Zr2VH6 [P4/nmm] | DFT (r2SCAN) | average volume per atom 8 A^3/atom
Na2CoF6 [P21/c] | r²SCAN+U | average volume per atom 13 A^3/atom
B3 MgTe | DFT (r2SCAN) | average volume per atom 34 A^3/atom; vs experiment: MgTe (P63mc): volume 32.42 Å³/atom (diffraction)
Li2Ga3 [R-3m] | DFT (r2SCAN) | average volume per atom 16 A^3/atom
Ba4CdZnP4 [Cm] | r²SCAN+rVV10 | average volume per atom 30 A^3/atom
KNi2P2 [I4/mmm] | DFT (r2SCAN) | average volume per atom 18 A^3/atom
KAu4Sn2 [I-4c2] | DFT (r2SCAN) | average volume per atom 24 A^3/atom; vs experiment: volume 22.86 Å³/atom (diffraction)
RbNi2P2 [Cmcm] | r²SCAN+rVV10 | average volume per atom 20 A^3/atom
C28P20S9 [P3], no spin | r²SCAN+rVV10 | average volume per atom 16 A^3/atom
ScMnBe4 [F-43m] | DFT (r2SCAN) | average volume per atom 11 A^3/atom
PtAl2I2 [P-3m1] | r²SCAN+rVV10 | average volume per atom 29 A^3/atom
KCaCl3 [R3c] | r²SCAN+rVV10 | average volume per atom 29 A^3/atom
Cu2PdO2 [Cmmm] | hybrid DFT (HSE06) | average volume per atom 17 A^3/atom
MgHf4S5 [P63/mmc] | DFT (r2SCAN) | average volume per atom 17 A^3/atom
OsBe2 [P-62m], spin polarization neglected | DFT (PBE) | average volume per atom 11 A^3/atom
ZrGa4 [I4/mmm], no spin | DFT (PBE) | average volume per atom 18 A^3/atom
W7Al [Im-3m] | DFT (r2SCAN) | average volume per atom 16 A^3/atom
CrCo4Ga2Si [P4/mmm] | DFT (r2SCAN) | average volume per atom 11 A^3/atom
LiSbO3 [R3c] | DFT (PBE) | average volume per atom 11 A^3/atom; vs experiment: LiSbO3 (Pnna): volume 10.78 Å³/atom (diffraction)
PbPtF6 [R-3m] | r²SCAN+rVV10 | average volume per atom 13 A^3/atom
K2La2USe5 [R-3m] | DFT (r2SCAN) | average volume per atom 31 A^3/atom
Os2SiB2 [P63/mmc] | DFT (r2SCAN) | average volume per atom 11 A^3/atom
LiNiVF7 [C2] | r²SCAN+U | average volume per atom 11 A^3/atom
MgF2·4H2O [I4/m] | r²SCAN+D3 | average volume per atom 8 A^3/atom
Ni3AlB [Pm-3m] | DFT (r2SCAN) | average volume per atom 11 A^3/atom
trirutile-type Bi2MgO6 | DFT (r2SCAN) | average volume per atom 13 A^3/atom
KPdIO5 [Imma] | r²SCAN+rVV10 | average volume per atom 14 A^3/atom
delafossite CuRhO2 [R-3m] | DFT (r2SCAN) | average volume per atom 12 A^3/atom; vs experiment: volume 11.71 Å³/atom (diffraction)
SbOF [Ibam] | DFT (PBE) | average volume per atom 15 A^3/atom; vs experiment: SbOF (Pnma): volume 16.62 Å³/atom (diffraction)
Ruddlesden-Popper Sr2HfO4 [I4/mmm] | PBE0 | average volume per atom 15 A^3/atom
Y3RuAl3Ge2 [P-62m] | DFT (PBE) | average volume per atom 20 A^3/atom
Zr9Os8Cl2 [P-4m2] | DFT (PBE) | average volume per atom 19 A^3/atom